Simulation summary

titanium diselenide, Sb substituting for Ti in a sheet, 14.3% Sb-doped, at an in-plane biaxial strain of +3% | PBEsol | vacuum work function: 5.54 eV
B31 nickel monosilicide, (001) face, 8.4 Å thick | r2SCAN | vacuum work function: 4.50 eV; vs observed: NiSi (Pnma): work function = 4.82 eV
TaNb2WO8 (space group Cmm2, no. 35), (010) face, 7.0 Å thick | PBEsol | vacuum work function: 4.93 eV
B20 PtGa, (001) face, 9.9 Å thick | LDA | vacuum work function: 4.93 eV
NiAl5 (space group Cmmm, no. 65), (100) face, 5.9 Å thick | PBE | vacuum work function: 4.48 eV
face-centered cubic aluminum, (111) face, 11.7 Å thick | PBEsol | vacuum work function: 4.16 eV; vs observed: work function = 4.26 eV (fcc, (111) face, photoelectric)
ordered Zr0.5Ti0.5N (space group P4/mmm, no. 123), (110) face, 8.9 Å thick | PBE | vacuum work function: 2.38 eV
hcp iron (space group P63/mmc, no. 194), (11-20) face, 4.9 Å thick | PBEsol (remark: doubtful) | vacuum work function: 4.59 eV; vs observed: Fe (Im-3m): work function = 4.48 eV (thermionic emission)
MoPt, (001) film, about 10 Å thick ({10-10} on the underlying hexagonal axes) | vdW-DF-cx | vacuum work function: 4.87 eV
PtSn4 (space group Ccce, no. 68), (110) face, 11.2 Å thick | PBE | vacuum work function: 4.06 eV; vs observed: PtSn4 (orthorhombic PtSn4, Ccce): work function = 4.7 eV (film, (010) face, photoemission secondary electron cut-off)
VCoSi (space group Pnma, no. 62), (010) face, 5.3 Å thick | PBEsol | vacuum work function: 4.78 eV
RuNi (space group R-3m, no. 166), (10-10) face, 4.5 Å thick | PBEsol | vacuum work function: 4.85 eV